DFT results

Q: What does r²SCAN give for V₂CS₂ (space group Cmmm) (ISPIN = 1)?
A: The volume is 15.2 Å³ per atom.

Task: estimate the r²SCAN+U result for Cr5O12 (space group Pbcn).
Answer: volume 11.9 Å³ per atom

Task: estimate the r²SCAN+rVV10 result for Nb₂₂Se₅S₆ (space group C2/m).
Answer: volume 17.8 Å³ per atom

Q: What does HSE06 give for TlMg₅RhSn₁₁O₃₀ (space group Cm)?
A: The volume is 13.1 Å³ per atom.

Task: estimate the r²SCAN+U+rVV10 result for Mn₂Si₄O₁₁ (space group P-1).
Answer: volume 13.6 Å³ per atom

Task: estimate the r²SCAN result for W₄Si₈N₁₆F (space group P-6m2).
Answer: volume 10.6 Å³ per atom

Task: estimate the r²SCAN+U+rVV10 result for α-Cs₂MoO₄ (space group Pnma).
Answer: volume 22.4 Å³ per atom
In experiments on it, the volume is 23.15 Å³/atom (diffraction).

Q: What does r²SCAN give for BaAu (space group Cmcm)?
A: The volume is 33.7 Å³ per atom.
As measured, BaAu (Pnma) has a volume of 32.83 Å³/atom (diffraction).

Q: What does HSE06+D3 give for Au4Sb4P8BrF47 (space group P1)?
A: The volume is 16.6 Å³ per atom.

Task: estimate the r²SCAN result for YAgGe₂Se₄ (space group Fmm2).
Answer: volume 23.7 Å³ per atom

Task: estimate the r²SCAN result for Ta₄Mo₂Ni₁₆Ge₇ (space group I4/mmm).
Answer: volume 12.5 Å³ per atom

Task: estimate the r²SCAN result for Co₃₁Pt₉Cu₆Ge₂ (space group Cm).
Answer: volume 11.9 Å³ per atom

Task: estimate the r²SCAN result for Zr₁₂Sn₂TcSiO₃₂ (space group C2).
Answer: volume 11.2 Å³ per atom

Q: What does r²SCAN give for Na₄InO (space group F-43m)?
A: The volume is 23.5 Å³ per atom.

Task: estimate the r²SCAN+rVV10 result for Lu₄Zr₃O₁₀SCl₂ (space group Pm).
Answer: volume 14.2 Å³ per atom

Task: estimate the r²SCAN result for TiVGe (space group P4/nmm).
Answer: volume 15.0 Å³ per atom

Task: estimate the r²SCAN+rVV10 result for PaTcTe6SO16(SO4)3 (space group P1).
Answer: volume 14.1 Å³ per atom

Q: What does PBEsol give for Ca₅Ir₂ICl (space group I4/mcm)?
A: The volume is 26.5 Å³ per atom.

Task: estimate the r²SCAN result for Y3CuSiSe7 (space group P63).
Answer: volume 23.1 Å³ per atom

Q: What does r²SCAN give for Hf₃Mo₉N₁₆ (space group P2/m)?
A: The volume is 11.1 Å³ per atom.

Task: estimate the r²SCAN result for NaAlO₂ (space group I-42d).
Answer: volume 12.1 Å³ per atom

Q: What does r²SCAN+rVV10 give for Cs₂La₃BiTe₄ (space group Cmmm)?
A: The volume is 41.0 Å³ per atom.

Task: estimate the r²SCAN result for AgAu6Sc7O14 (space group R-3).
Answer: volume 13.8 Å³ per atom

Q: What does r²SCAN+rVV10 give for La₄Rh₂Au (space group I-42d)?
A: The volume is 26.7 Å³ per atom.